Calculated properties

| crystal | space group | case | method | remark | result | expt. |
|---|---|---|---|---|---|---|
| Cu2Ge2YZr | P-6m2, no. 187 | - | DFT (r2SCAN) | - | theoretical density 7.027 g/cc; nearest-neighbor distance averaged over all atoms 2.558 Å; lattice parameter along the a axis 4.091 Å; c 7.378 Å; mean distance between the germanium site and the 3 closest atoms 2.395 Å | - |
| GaSe | C2/m | - | PET-MAD-S 1.6+D3(BJ) (machine-learned potential) | without LO-TO splitting | highest phonon wavenumber at q = 0 (without LO–TO splitting) 314 1/cm | GaSe (hexagonal layered, epsilon or beta polytype, P-6m2): highest zone-centre phonon = 308.5 cm⁻¹ (single crystal, Raman scattering) |
| Al4AsInN4 | R3m, no. 160 | - | PET-OMat-S (machine-learned potential) | - | C44 60.24 GPa; Poisson's ratio νH in the Hill approximation 0.292; Vickers hardness (empirical model) 9.310 GPa; longitudinal sound speed in the polycrystalline material 6.989 km/s; shear sound speed (polycrystalline) 3.788 km/s; Debye temperature from elastic wave velocities 526.3 K | - |
| Ca2HfZrN4 | P2/m | - | DFT (r2SCAN) | - | enthalpy of formation -1.79 eV atom⁻¹ | - |
| Al3Cu | C2/c, no. 15 | - | hybrid DFT (HSE06) | - | calculated band gap 0.00 eV | - |
| Cs3NbO2S2 | Imm2, no. 44 | - | PBEsol+U | doubtful | mh* (harmonic average over directions) 2.658 mₑ | - |
| AgBaGaZn2 | Imm2, no. 44 | at p = 4 GPa | DFT (r2SCAN) | - | maximum distance from Ag to its first-shell neighbors 2.615 Å; ΔV/V -6.375 % | - |
| HfK2Li2Se4 | C2/m, no. 12 | - | rev-vdW-DF2 | - | average volume per atom 24.2 Å^3/atom | - |
| F6FePb | Fm-3m, no. 225 | - | DFT (r2SCAN) | - | lowest zone-center optical phonon frequency (negative if imaginary) -29.09 1/cm | - |
| ORb2Se2Zn2 | C2/m, no. 12 | under uniaxial strain of -1% in the [100] direction | DFT (r2SCAN) | - | strain energy per atom 0.680 meV/atom; uniaxial normal stress (compression negative) -0.910 GPa | - |
| CuZn3 | Pmmm, no. 47 | - | hybrid DFT (HSE06) | doubtful: it relaxed to a cell whose proportions differ from the given one's by over 8%; without LO-TO splitting | highest phonon wavenumber at q = 0 (without LO–TO splitting) 191 1/cm | - |
| Hg2S5Zn3 | R3m, no. 160 | under uniaxial strain of +2% in the [11-20] direction | SevenNet-l3i5 (machine-learned potential) | - | strain energy per atom 1.456 meV/atom; uniaxial normal stress (compression negative) 1.020 GPa | - |